Computed values

[LDA] In₃NP₂ (space group P3m1, No. 156): calculated band gap = 0.00 eV
[LDA] W₄SSe₇ (space group Cm, No. 8), +1.5% uniaxial strain along [100]: calculated band gap = 0.85 eV
[HSEsol] cubic PbTiO₃: calculated band gap = 2.71 eV
[LDA] 1T-TaS₂, at 2 GPa: calculated band gap = 0.00 eV
[PBE0@PBE] GeSiO₄ (space group I4₁md, No. 109), +0.75% uniaxial strain along [001]: calculated band gap = 5.67 eV
[LDA] Y₄PSe₃ (space group Pm3̄m, No. 221): calculated band gap = 0.00 eV
[LDA] Sn₂SrCaHf₄O₁₂ (space group I4/mmm, No. 139): calculated band gap = 2.78 eV
[PBEsol] Ti2PdZn (space group P4/mmm), +2% biaxial strain in the (001) plane: calculated band gap = 0.00 eV
[PBE] PbSiGe2 (space group P3m1), -1.6% biaxial strain in the (0001) plane: calculated band gap = 0.00 eV
[HSE06@PBE] ZnO (space group P42/mnm), -1% uniaxial strain along [001]: calculated band gap = 2.47 eV [measured: unstrained ZnO (phase not stated): band gap 3.2 eV (near room temperature)]
[PBE] AlIn₃PAs₃ (space group Pm, No. 6), at 3 GPa: calculated band gap = 0.46 eV
[PBE0@PBE] In₂GaAlS₆ (space group P6̄m2, No. 187): calculated band gap = 2.00 eV
[GLLB-SC] BiF3 (space group Fm-3m): calculated band gap = 7.70 eV
[HSE06@PBE] K₂PdCl₆ (space group Fm3̄m, No. 225): calculated band gap = 2.40 eV
[GW (G₀W₀@LDA)] cubic SrTiO₃ (space group Pm3̄m, No. 221), +1% biaxial strain in the (001) plane: calculated band gap = 3.30 eV [measured: unstrained SrTiO3 (cubic perovskite, Pm-3m): band gap 3.3 eV (indirect, approximate)]
[optB86b-vdW] WP (space group P6₃/mmc, No. 194), at 2.5 GPa, started as NiAs type: calculated band gap = 0.00 eV [measured: WP (Pnma) at ambient pressure: band gap 0 eV (a metal, no gap)]
[r²SCAN] BaSrHf2O6 (space group Pmm2), at 3 GPa: calculated band gap = 4.28 eV
[MS2] SnSe, freestanding sheet: calculated band gap = 1.15 eV
[PBE0] zinc-blende GaSb, +3% uniaxial strain along [111], other dimensions held: calculated band gap = 0.00 eV [measured: unstrained GaSb (F-43m): band gap 0.68 eV (300 K)]
[HSE06+D3(BJ)] Mg4As2O9 (space group P-3c1), -3.6% biaxial strain in the (0001) plane: calculated band gap = 5.29 eV
[GFN1-xTB (tight binding)] WSSe (space group P6̄m2, No. 187), +2% biaxial strain in the (0001) plane, other dimensions held: calculated band gap = 0.92 eV [measured: WSSe (P3m1): optical gap 1.9 eV (film, 1 layer, 0 K, photoluminescence)]
[r²SCAN] RuPt₂NiSi₄ (space group Pm, No. 6): calculated band gap = 0.00 eV
[HSE06@PBE] Ba₂InTaO₆ (space group P4/mmm, No. 123): calculated band gap = 2.29 eV
[PBEsol] BiInSe3, sheet, -0.8% biaxial strain in its plane: calculated band gap = 1.07 eV